Calculated properties

Ca2YGa6 (space group P6/mmm), (10-10) surface, 19.0 Å film by GGA-PBEsol (remark: doubtful) => mean distance to the closest neighbouring atom 2.730 Å, film thickness t from the outermost nuclear positions 17.82 Å, minimum interatomic distance 2.502 Å
BaLaAu$_2$Sn$_2$ (space group P$\bar{3}$m1), (11$\bar{2}$0) facet, t$_{film}$ = 7.2 Å by r²SCAN => electronic DOS in a window of about ±0.2 eV centered on the Fermi energy 0.638 states/eV per atom
La$_2$Cu$_3$AuAs$_4$ (space group P$\bar{4}$m2), neutral missing As atom (site 1 of 3), periodic cell with 40 atoms by GGA-PBEsol => electronic DOS in a window of about ±0.4 eV centered on the Fermi energy 0.252 states/eV per atom
CaGeP$_2$O$_8$ (space group C2/c), neutral missing Ca atom, periodic cell with 48 atoms by r²SCAN => mean outward NN displacement Δr around the defect 0.091 Å, greatest distance moved by any host atom 0.272 Å
CoPt4Ni4 (space group I4/mmm) by MACE-MPA-0 (machine-learned potential) => compression modulus 217 GPa
PdSeS (space group P3m1) by optB88-vdW => electronic DOS in a window of about ±0.4 eV centered on the Fermi energy 0.370 states/eV per atom
CuMoO4-III (space group P-1), Co substituting for Cu, 1 in 4 by r²SCAN+rVV10 (remark: not the ground state) => theoretical largest gap near E$_F$ 0.523 eV, theoretical gap between the highest occupied and lowest unoccupied levels 0.237 eV
Zn$_7$S$_4$Se$_3$ (space group R3m), Te substitutional on Se (site 1 of 3), 1 out of 9 by HSE (remark: doubtful: it includes the strain energy of another functional's geometry) => substitution energy 0.8 eV
Mn$_6$WCr (space group Amm2) by r²SCAN (remark: doubtful) => magnetic moment per atom 0.5 μB/atom
tungsten tetrachloride (WCl$_4$) (space group C2/m), Br substitutional on Cl (site 1 of 3), 1 out of 24 by r²SCAN+rVV10 => substitution energy 0.4 eV
Sr$_3$Sn$_2$O$_7$ (space group Cmcm), Ca substitutional on Sr (8-fold site), 1 out of 6 by r²SCAN+rVV10 => theoretical largest gap near E$_F$ 3.196 eV, theoretical gap between the highest occupied and lowest unoccupied levels 3.196 eV
tetragonal YNbO4 (space group I41/a), (001) surface, 10.9 Å film by r²SCAN => E$_{vac}$ − E$_{CBM}$ 3.4 eV
La$_3$Ag$_2$Zn (space group P4/mmm) by HSE => electronic DOS in a window of about ±0.2 eV centered on the Fermi energy 0.603 states/eV per atom
Sr3Mg2 (space group P4/mmm), (101) surface, 12.3 Å film by MS-PBEl (remark: doubtful: it includes the strain energy of another functional's geometry) => E$_{surf}$ 0.5 J/m2
hafnium mononitride (HfN) (space group P6$_3$/mmc), (11$\bar{2}$0) facet, t$_{film}$ = 7.9 Å by r²SCAN+SOC => theoretical bandgap energy 0.0 eV [measured: bulk HfN (Fm-3m): band gap 0 eV (a metal, no gap)]
Ge$_4$SSe$_2$Te (space group Pm), 2D sheet, layer count 3 by rVV10 (remark: doubtful) => VBM depth below vacuum 4.5 eV